DFT results

PBEsol gives platinum palladium silicide (PtPdSi2) in Pmn21, #31 an atomic volume of 14.7 A^3/atom.

LDA predicts that rock-salt SrSe in Fm-3m, #225 has a CBM effective mass of 0.36 m_e.

GW (G₀W₀@PBE) predicts that zinc-blende AlAs in F-43m (+1.5% uniaxial strain along [111], other dimensions held) has a calculated minimum direct band gap of 2.767 eV. As measured, unstrained AlAs (zincblende, F-43m) has a smallest direct gap of 3.03 eV (300 K, excitonic gap, high impurity content, photoluminescence).

PBEsol gives half-Heusler TiPtGe in F-43m (-1% biaxial strain in the (111) plane) a lowest q = 0 optical phonon frequency ν_opt (minus sign if imaginary) of 199.8 cm⁻¹.

LDA predicts that Pb5S4Se in I4/mmm (at 1.5 GPa) has a unit cell dimension a of 4.135 angstrom, a unit-cell parameter c of 29.22 angstrom, a calculated density of 8.261 g/cm³, a mean distance to the closest neighbouring atom of 2.899 angstrom, a minimum first-shell coordination distance d_min of Pb of 2.883 angstrom and a distance from Pb to its farthest first-shell neighbor of 2.988 angstrom.

GLLB-SC gives HfPtS4 in P2/m (-0.8% biaxial strain in the (001) plane) (remark: doubtful: the k-points may have missed a band edge, or a crossing of bands) a CBM effective mass of 0.41 m_e.

LAK gives perovskite-type NbRbO3 in Amm2, #38 a calculated minimum direct band gap of 3.525 eV.

GW (G₀W₀@PBE) predicts that Al4PAs3 in P-43m, #215 (uniaxial [001] strain of +2%, laterally clamped) has a calculated minimum direct band gap of 1.849 eV.

PBEsol gives an ultrathin sheet of BiSc2SbSe4Te2 a CBM effective mass of 0.16 m_e.

PBEsol predicts that GeSi5 in I-4m2, #119 has an atomic volume of 20.4 A^3/atom.

PBEsol predicts that indium gallium aluminum oxide (In2GaAlO6) in R3, #146 (uniaxial [0001] strain of +2%) has an atomic volume of 10.7 A^3/atom.

LDA predicts that B32 AlLi (5 GPa) has a DOS within ~0.2 eV of EF of 0.160 states/eV per atom and an average Fermi velocity of 5.248 10⁵ m/s.

PET-OMat-S (machine-learned potential) predicts that Ni2RuCoZr2Si4 in C222, #21 (remark: without LO-TO splitting) has a highest Γ-point phonon frequency of 481 cm⁻¹.

SevenNet-l3i5+D3(BJ) (machine-learned potential) gives hafnium zirconium oxide (Hf2Zr3O10) in R-3m, #166 (biaxially strained by +3% in the (11-20) plane) an atomic volume of 11.4 A^3/atom.

LDA predicts that cesium cerium oxide (CsCeO2) in P4/mmm, #123 (uniaxial [001] strain of +2%, laterally clamped) has a mean distance to the closest neighbouring atom of 2.429 angstrom, a minimum first-shell coordination distance d_min of Ce of 2.189 angstrom and a distance from Ce to its farthest first-shell neighbor of 2.189 angstrom.

SevenNet-0 (machine-learned potential) predicts that nickel bismuth antimonide (Ni2BiSb) in P-6m2, #187 (remark: without LO-TO splitting) has a highest Γ-point phonon frequency of 203 cm⁻¹.

PET-OMat-S (machine-learned potential) gives a sheet of SnS2 (+0.75% biaxial strain in its plane) a strain-induced change in total energy of 1.179 meV atom⁻¹ and a mean in-plane 2D stress (positive = tensile) of 0.623 N/m.

PBE+U predicts that Rb2CoP2O7 in Cc has an E_form of -2.50 eV atom⁻¹.

vdW-DF2 predicts that PbSiCSn in P3m1, #156 has a DOS within ~0.2 eV of EF of 0.533 states/eV per atom.

PBE gives SnSi5C6 in P3m1, #156 (biaxially strained by -0.8% in the (0001) plane) a CBM effective mass of 0.47 m_e.

r2SCAN predicts that tungsten silicide (WSi2) in P6/mmm, #191 has an atomic volume of 13.7 A^3/atom. When WSi2 (I4/mmm) is measured, the volume is 13.48 Å³/atom (diffraction).

r2SCAN gives yttrium scandium indium nitride (YScIn2N4) in Cm, #8 an atomic volume of 12.9 A^3/atom.

WC predicts that GaTa4Te4Se4 in F-43m, #216 (remark: doubtful: the average over energy may be far from the value at the Fermi level itself, and can even change the other way) has a DOS within ~0.4 eV of EF of 0.593 states/eV per atom.

LDA gives ZnO in F-43m (remark: doubtful: it includes the strain energy of another functional's geometry) an energy difference ΔE with respect to the wurtzite phase of 6.55 meV atom⁻¹.

PBE gives nickel zinc indium phosphide (NiZnInP) in P3m1, #156 a calculated Eg of 0.00 eV.

PET-OMat-S (machine-learned potential) gives tin silicide (SnSi5) in P3m1, #156 a polycrystalline shear modulus in the Voigt-Reuss-Hill approximation of 47.48 GPa, a Young's modulus E in the Hill approximation of 117.2 GPa, an elastic tensor component C11 of 141.9 GPa, an elastic tensor component C12 of 40.71 GPa, an elastic tensor component C13 of 35.33 GPa and an elastic tensor component C33 of 156.3 GPa.

PBE predicts that the Sr-Hg-Tl-In compound Sr2Hg4TlIn in R-3m, #166 has an atomic volume of 28.7 A^3/atom.

PBE gives the Al-Ga compound AlGa in P4/mmm, #123 (6 GPa) an atomic volume of 16.2 A^3/atom.

PBE gives Li2PbO3 in Cmc21 (on the lattice of Li2GeO3) a calculated Eg of 1.13 eV.

HSE06@PBE predicts that Ta2O5 in Cmmm has a calculated Eg of 3.95 eV. Experiment gives Ta2O5 (phase not stated) a band gap of 3.85 eV (crystalline).

LDA gives the Co-Ni compound CoNi in R-3m, #166 a net spin moment of 1.10 μB/atom. Experimentally, CoNi (Fm-3m) has a saturation moment per atom of 1.2 μB (extrapolated to 0 K and infinite field, magnetic induction).

PBEsol gives MoP2 in C2/m (+2% uniaxial strain along [010]) a unit cell dimension a of 8.430 angstrom, a lattice parameter b of 3.189 angstrom, a unit-cell parameter c of 7.416 angstrom, a calculated density of 6.028 g/cm³, a mean distance to the closest neighbouring atom of 2.384 angstrom and a minimum first-shell coordination distance d_min of P of 2.201 angstrom. Experiment gives MoP2 (C2/m) c = 7.472 Å (X-ray diffraction, on the paper's own axes).